Computed values

OFR2 run on Ga2AlCu3Te6 (P31m, No. 157) (remark: doubtful: it includes the strain energy of another functional's geometry) finished: formation energy = -0.24 eV per atom
DFT (LDA) run on AuCa2AsO6 (C2/m, No. 12) (remark: doubtful: it includes the strain energy of another functional's geometry) finished: formation energy = -2.14 eV per atom
DFT-PBEsol run on Cu4Ni3 (C2/m, No. 12) finished: formation energy = 0.11 eV per atom
DFT-PBEsol run on NiRhInCo5 (Pm, No. 6) finished: formation energy = 0.13 eV per atom
SevenNet-0 (machine-learned potential) run on HfTa3O8 (Pmmm, No. 47) finished: formation energy = -2.83 eV per atom
WC run on AlAgSTe (Cc, No. 9) (remark: doubtful: it includes the strain energy of another functional's geometry) finished: formation energy = -0.50 eV per atom
DFT (LDA) run on Cr3CoTe8 (C2/m), sheet, 1 layer finished: formation energy = 0.07 eV per atom
DFT-r2SCAN run on NiSrGe3 (I4mm, No. 107) finished: formation energy = -0.46 eV per atom
DFT-PBEsol run on Ni10Mg2AsP3 (C2, No. 5) finished: formation energy = -0.48 eV per atom
r2SCAN+D3(BJ) run on As2O3 (P21, No. 4) finished: formation energy = -1.27 eV per atom; vs expt.: As4O6 (monoclinic, P21/c): formation enthalpy = -313 kcal/mol, or -1.36 eV/atom (298 K)
DFT-PBEsol run on Rh3Ta2 (Fdd2, No. 43) finished: formation energy = -0.48 eV per atom
SevenNet-0 (machine-learned potential) run on CoPSe (Pbca) finished: formation energy = -0.48 eV per atom
vdW-DF3-opt1 run on Sc3Pt2Al (Immm) (remark: doubtful: it includes the strain energy of another functional's geometry) finished: formation energy = -1.05 eV per atom
DFT-HSE06 run on PdAg2F4 (P21/c, No. 14) (remark: doubtful: it includes the strain energy of another functional's geometry) finished: formation energy = -1.24 eV per atom
DFT-r2SCAN run on OsKF6 (R-3, No. 148) finished: formation energy = -2.36 eV per atom
DFT-r2SCAN run on NiPdGeSi (Pmc21, No. 26) finished: formation energy = -0.40 eV per atom
DFT-r2SCAN run on Ag3Br4Cl (Cm, No. 8) finished: formation energy = -0.51 eV per atom
DFT-r2SCAN run on Hf4CuP (P4/mcc) finished: formation energy = -0.57 eV per atom
WC run on NiAs-type ScTe (P63/mmc, No. 194) (remark: doubtful: it includes the strain energy of another functional's geometry) finished: formation energy = -1.22 eV per atom
DFT-HSE06 run on CsI2 (C2/m, No. 12) finished: formation energy = -1.25 eV per atom
DFT (LDA) run on ZnMg2Ba3 (P4/mmm, No. 123) (remark: doubtful: it includes the strain energy of another functional's geometry) finished: formation energy = -0.05 eV per atom
DFT-r2SCAN run on ZnAs2 (P43212, No. 96) finished: formation energy = -0.22 eV per atom; vs expt.: ZnAs2 (P21/c): formation enthalpy = -73.61 kJ/mol (emf of a molten-salt cell)
r2SCAN+rVV10 run on Ti3Pt2NiSi3 (Imm2) finished: formation energy = -0.95 eV per atom
PET-MAD-S 1.6 (machine-learned potential) run on Pt2Nb2SeS3Te4, two-dimensional crystal finished: formation energy = -0.56 eV per atom
MACE-MPA-0 (machine-learned potential) run on Ba2Ir3O8 (C2/m) finished: formation energy = -1.56 eV per atom
r2SCAN+rVV10 run on Co2SrN2 (I4/mcm, No. 140) finished: formation energy = -0.38 eV per atom
DFT-PBEsol run on BaTeS3 (Pnma, No. 62) finished: formation energy = -0.95 eV per atom
r2SCAN+rVV10 run on Ge7C (Pmm2) (remark: doubtful: it includes the strain energy of another functional's geometry) finished: formation energy = 0.26 eV per atom
DFT-r2SCAN run on Ir5Hf3 (Pbam, No. 55) finished: formation energy = -0.93 eV per atom
r2SCAN+rVV10 run on Al3CuTi2 (P3m1, No. 156) (remark: doubtful: it includes the strain energy of another functional's geometry) finished: formation energy = -0.15 eV per atom
DFT-PBEsol run on HgIn4Se3 (Pmn21, No. 31) finished: formation energy = -0.27 eV per atom
vdW-DF2 run on ZnAu4Ge (Fddd, No. 70) (remark: doubtful: it includes the strain energy of another functional's geometry) finished: formation energy = 0.21 eV per atom